First-principles data

Q: What does DFT (r2SCAN) give for Cs2KOsO6 (Pmn21)?
A: The formation energy is -1.45 eV/atom.

Task: estimate the derived from a Pourbaix diagram (r²SCAN, with tabulated energies of ions and oxides) result for NiAs-type NiTe (P63/mmc).
Answer: largest driving force per Ni atom to decompose in water at pH 14 from −0.2 to 0.2 V 0.35 eV

Q: What does r²SCAN+rVV10 give for ZnGaSnSb<sub>3</sub> (P2, monoclinic) (NSP calculation)?
A: The formation energy is -0.10 eV/atom.

Task: estimate the DFT (r2SCAN) result for a (11-22) slab of Nb<sub>2</sub>W<sub>3</sub>Mo<sub>4</sub> (P-3m1, trigonal).
Answer: surface energy 3.53 J/m2

Q: What does r²SCAN+rVV10 give for V<sub>2</sub>Au<sub>3</sub>P<sub>3</sub> (C2/m, monoclinic)?
A: The density is 10.91 g/cm³, the energy above competing phases is 69 meV/atom, the cohesive energy is 4.42 eV/atom and the states at Fermi level is 0.28 per eV per atom.

Task: estimate the DFT (r2SCAN) result for Ac2SiO5 (P21/c).
Answer: formation energy -3.59 eV/atom

Task: estimate the r²SCAN+U result for MnScMoO<sub>4</sub> (Imma, orthorhombic).
Answer: density 4.97 g/cm³

Q: What does DFT (r2SCAN) give for a (101) slab of BeThN<sub>2</sub> (I-42d, tetragonal) (remark: perhaps lowered by a distortion)?
A: The surface energy is 0.25 J/m2.

Q: What does r²SCANh give for CaLaSc<sub>2</sub>Ta<sub>4</sub>O<sub>12</sub> (Pmmm, orthorhombic)?
A: The volume is 12.5 Å³/atom.

Task: estimate the r²SCAN+U result for SrCu<sub>2</sub>(BO<sub>3</sub>)<sub>2</sub> (I-42m, tetragonal).
Answer: formation energy -2.19 eV/atom

Q: What does hybrid DFT (HSE06) give for Ba<sub>2</sub>OTe (P4/nmm, tetragonal)?
A: The calculated band gap is 2.61 eV.
In the lab, it shows an optical gap of 3.0 eV (approximate value).

Task: estimate the r²SCAN+U result for Mn<sub>2</sub>TaMoO<sub>6</sub> (R3, rhombohedral).
Answer: largest atomic moment 4.18 μB, magnetisation 0.69 T and lead of parallel spins over the best other order -78 meV per magnetic atom

Q: What does DFT (r2SCAN) give for CrAgAl<sub>2</sub> (P4mm, tetragonal)?
A: The formation energy is -0.09 eV/atom.

Task: estimate the the learned potential PET-MAD, at its own relaxed structure and not DFT's result for Nb3SbTe6 (Pmc21).
Answer: volume in a learned potential, at its own relaxed structure 31.90 Å³ per atom, formation energy in a learned potential, at its own relaxed structures -0.483 eV per atom and energy above rivals in a learned potential, at its own relaxed structures 15 meV per atom

Task: estimate the DFT (r2SCAN) result for a (201) slab of Zr<sub>4</sub>CoPd<sub>4</sub>Pb<sub>4</sub> (P-42m, tetragonal).
Answer: surface energy 1.42 J/m2

Task: estimate the DFT (r2SCAN) result for Bi2Mg4O9 (P-3c1).
Answer: magnetic moment 0.00 μB/atom

Task: estimate the DFT (r2SCAN) result for Ti<sub>5</sub>Co<sub>2</sub>CuC<sub>5</sub> (P4/mmm, tetragonal).
Answer: bulk modulus 221 GPa

Q: What does PBE0 give for Lu<sub>2</sub>MgSnO<sub>6</sub> (P2<sub>1</sub>/c, monoclinic)?
A: The calculated least direct gap is 6.51 eV and the density is 8.39 g/cm³.

Task: estimate the DFT (r2SCAN) result for a (110) slab of Cu<sub>8</sub>O<sub>11</sub> (Fdd2, orthorhombic).
Answer: surface energy 1.49 J/m2

Q: What does r²SCAN+U give for Ni3SiO5 (P-1)?
A: The formation energy is -1.80 eV/atom.

Task: estimate the DFT (r2SCAN) result for SrTaSO<sub>7</sub> (P-1, triclinic).
Answer: volume 13.1 Å³/atom

Task: estimate the hybrid DFT (HSE06) result for Sr3Al3TaSi2O14 (P321).
Answer: calculated band gap 6.41 eV

Task: estimate the DFT-PBEsol result for Ti<sub>2</sub>Co<sub>3</sub>CuGa<sub>2</sub> (Pn-3m, cubic).
Answer: volume 12.2 Å³/atom

Task: estimate the DFT (r2SCAN) result for FeCoP (Pnma, orthorhombic).
Answer: shear modulus 107 GPa and Young's modulus 270 GPa